Computed values

According to PBEsol, tetragonal PuSe2 (P4/nmm) (+0.5% (001) biaxial strain) has a volume of 22.1 Å³/atom.
According to r²SCAN, monoclinic RhCs3F6 (C2/m) (uniaxial strain ∥ [010]: +2%) has a volume of 21.4 Å³/atom.
According to HSE06, In7GaAs4P4 (Pm) has a calculated energy gap of 0.83 eV.
At the AM05 level, rhombohedral InScMgSiO6 (R3) (remark: doubtful) shows an orientationally averaged effective hole mass (harmonic average) of 2.837 mₑ.
At the r²SCAN level, tetragonal PtCo4Mn3 (P-4m2) (remark: doubtful) shows a net magnetization of 0.77 μB per atom.
At the SCAN+rVV10 level, rhombohedral SnTl4Se8 (R3m) (uniaxial strain ∥ [0001]: -0.75%) shows a calculated energy gap of 0.00 eV.
At the PBEsol level, monoclinic RuNi2 (P2/m) shows a volume of 11.4 Å³/atom.
According to WC, LaSeH (P-6m2) has a bulk modulus B0 of 80 GPa.
At the HLE17 level, orthorhombic ZnCaSrP2 (Cmc2_1) (-1% (001) biaxial strain) shows a calculated lowest direct bandgap of 1.731 eV.
According to r²SCAN, tetragonal WHg3N4 (I-42m) (uniaxial strain ∥ [001]: +2%) has an energy difference ΔE with respect to the unstrained lattice of 1.181 meV per atom and a uniaxial stress σ (positive in tension) of 1.235 GPa.
According to r²SCAN, cubic AuRh2Ge (Fm-3m) has a volume of 14.8 Å³/atom.
According to MGGAC, Cu3Ni3C2 (R32) has an average DOS within approximately ±0.2 eV of the Fermi level of 0.411 states/eV per atom.
At the r²SCAN level, Cu2SnTe3 (Cc) (Cc order) shows a volume of 28.7 Å³/atom.
At the r²SCAN+D3(BJ) level, hexagonal Bi2Ge3O9 (P6_3/m) shows a me* of 0.86 mₑ.
According to HSEsol, tetragonal PbO2 (I4_1/amd) (+2% (100) biaxial strain) has an energy difference ΔE with respect to the unstrained lattice of 8.337 meV per atom and a half-trace of the in-plane stress tensor (compression negative) of 4.149 GPa.
At the PBEsol level, RuPd3 (Pm-3m) shows a Poisson's ratio (Voigt–Reuss–Hill average) of 0.317, a polycrystalline longitudinal elastic wave velocity vl of 5.487 km/s, a transverse sound velocity vt of the polycrystalline aggregate of 2.839 km/s and a ΘD (elastic) of 390.7 K.
According to PBEsol, monoclinic Ir2MnCe2 (C2/m) has a volume of 19.6 Å³/atom.
At the MS0 level, VNi3Se4 (P-42m) (remark: doubtful: it includes the strain energy of another functional's geometry) shows a formation energy of -0.29 eV per atom.
At the r²SCAN+D3(BJ) level, C6H14N2 (P21/c) (+2.25% biaxial strain in the (001) plane) shows an orientationally averaged effective hole mass (harmonic average) of 2.254 mₑ.
At the r²SCAN level, orthorhombic PtRu3 (Imm2) ([100]–[010] shear strain: +4.5%) shows an average DOS within approximately ±0.2 eV of the Fermi level of 1.028 states/eV per atom, an average Fermi velocity of 3.980 10⁵ m/s, an energy difference ΔE with respect to the unstrained lattice of 10.06 meV per atom and a σ_shear of 5.166 GPa.
At the MACE-MPA-0 (machine-learned potential) level, tetragonal TaLuBa2O6 (P4/mmm) shows a volume of 15.2 Å³/atom.
Measurements on C5H7N3O3 (P21/c) at ambient pressure find a volume of 9.69 Å³/atom (200 K, diffraction). According to r²SCAN+D3(BJ), C5H7N3O3 (P21/c) (at 2 GPa) has a volume of 8.2 Å³/atom.
As measured, NiLaO3 (R-3c) has a volume of 11.25 Å³/atom (diffraction). At the SevenNet-0 (machine-learned potential) level, rhombohedral NiLaO3 shows a volume of 11.7 Å³/atom.
According to r²SCAN, In2GaAlSb2As2 (Cm) (-1.6% uniaxial strain along [001]) has an a-axis length of 14.42 angstrom, a unit-cell edge length b of 4.352 angstrom, a cell parameter along the c axis of 7.372 angstrom, a calculated density of 5.253 g/cm³, a nearest-neighbor distance averaged over all atoms of 2.557 angstrom and a minimum distance from Al to its nearest neighbors of 2.451 angstrom.
According to vdW-DF2, orthorhombic CdAu2GeTe4 (Fmm2) has a calculated energy gap of 0.00 eV.
As measured, ScSr2O3F (K2MgF4-type layered perovskite, I4/mmm) has a band gap of 5.38 eV (powder, diffuse reflectance spectroscopy). According to HSE06, tetragonal ScSr2O3F (P4/nmm) has a calculated energy gap of 5.22 eV.
According to LDA, triclinic C14H12O8S4 (P-1) (uniaxial strain ∥ [100]: +2.4%) has a me* of 3.36 mₑ.
According to PET-OMAD-S (machine-learned potential), Au4B (R-3m) has a bulk modulus B0 of 150 GPa.
According to HSE06, tetragonal NiRb3O2 (P4_2/mnm) (uniaxial strain ∥ [110]: +0.75%) has a largest local magnetic moment (spin contribution) of 0.945 μB.
According to PBEsol, monoclinic Cu3AsCl3 (Pm) has a volume of 20.6 Å³/atom.
At the r²SCAN level, monoclinic MgCa4SrSe6 (C2/m) shows a volume of 26.1 Å³/atom.
According to r²SCAN+D3(BJ), cubic MoF6 (Im-3m) (at 6 GPa) has a lowest q = 0 optical phonon frequency ν_opt (minus sign if imaginary) of -129.7 1/cm.